tetragonal Be2CdHgSe4 (I-4, tetragonal) | r²SCAN | high-frequency dielectric constant ε_∞ (r2SCAN) 6.98
(0001) trigonal Sn3GaI5Cl4 surface (P-3, trigonal) | HSE06, as a correction to r²SCAN (remark: about 1.5 eV less on a face of like energy) | HSE06 depth of the valence band maximum below the vacuum level 8.04 eV | EA (HSE06) 5.28 eV
rhombohedral Er3O3SeCl (R-3m, rhombohedral) | vdW-DF-cx | mean atomic volume 17.3 Å^3/atom
(010) orthorhombic PbSe surface (Cmcm, orthorhombic) | r²SCAN+rVV10 (remark: the crystal distorts in a learned potential) | semilocal EA 3.50 eV | E_vac − E_VBM (semilocal DFT) 4.53 eV; vs lab value: PbSe (Fm-3m): electron affinity = 4.2 eV
rhombohedral NiMgLa2O6 (R-3, rhombohedral) | r²SCAN+U | mean atomic volume 11.4 Å^3/atom
LaPd2Sn (Pmma) | r²SCAN | ρ_calc 8.73 g/cc | energy above the lowest-energy combination of other phases 43 meV per atom | cohesion energy 4.70 eV per atom | DOS(E_F) 0.57 per eV per atom
Li2FeTiO4 (Imma) | r²SCAN+U | largest site-resolved magnetic moment 3.46 μB | magnetisation μ_0M 0.00 T | energy of the lowest non-ferromagnetic order relative to the ferromagnetic state -2 meV per magnetic atom
Pr8CoV3O16(AsO4)4 (I-42m) | r²SCAN | ρ_calc 5.08 g/cc | energy above the lowest-energy combination of other phases 23 meV per atom
Si5As3H (P-3m1) | the study of doping limits (r²SCAN+rVV10, against HSE06's band edges) | lowest Fermi level attainable by p-type doping, referenced to the VBM -0.24 eV | n-type Fermi-level limit below E_C -0.40 eV | lesser of the p-type doping limit above E_V and the n-type doping limit below E_C -0.40 eV
Cs3Ta14W8Sn2Sb4 (C2/m) | r²SCAN+rVV10 | mean atomic volume 22.7 Å^3/atom
(100) tetragonal IrRuFeGe surface (P4/nmm, tetragonal) | r²SCAN | work function 4.84 eV
Rb4Si5O12 (P-4) | r²SCAN+rVV10 | K_0 11 GPa
orthorhombic TiO2 (Pbcn, orthorhombic) | r²SCAN | mean atomic volume 10.3 Å^3/atom; vs lab value: TiO2 (P42/mnm): volume = 10.41 Å³/atom (diffraction)
(211) tetragonal In2SbP surface (I-42d, tetragonal) | r²SCAN+rVV10 | E_surf 0.74 J/m²
Gd3BiO6 (C2/m) | r²SCAN | mean atomic volume 14.8 Å^3/atom
triclinic Hf20KHTe8 (P1, triclinic) | r²SCAN+rVV10 | shear modulus of elasticity 32 GPa | modulus of elasticity in tension 80 GPa
trigonal Sc6BaSe9 (P-31m, trigonal) | r²SCAN | formation energy from the elements -2.00 eV per atom
(113) triclinic N2O5S2F4 surface (P1, triclinic) | r²SCAN+rVV10 | E_surf 0.12 J/m²
tetragonal Ga3NiCu4Te8 (P-4, tetragonal) | r²SCAN | energy above the lowest-energy combination of other phases 29 meV per atom | cohesion energy 3.20 eV per atom | DOS(E_F) 0.22 per eV per atom
(102) α-MoGe2 surface | RPBE | adsorption energy of atomic hydrogen at the GGA-RPBE level -0.07 eV | OH adsorption energy (RPBE) -0.18 eV | RPBE adsorption energy difference ΔE_H − ΔE_OH 0.11 eV
(10-1) triclinic Al7Sb2Te8 surface (P1, triclinic) | r²SCAN+rVV10 | E_surf 0.33 J/m²
orthorhombic Co2SeS3 (P2_12_12_1, orthorhombic) | r²SCAN | formation energy from the elements -0.41 eV per atom
hexagonal Gd2RbCsO4 (P-6m2, hexagonal) | r²SCAN | mean atomic volume 18.4 Å^3/atom
CsLa8Zn4Ge3AsO9 (P21/m) | r²SCAN | mean atomic volume 20.0 Å^3/atom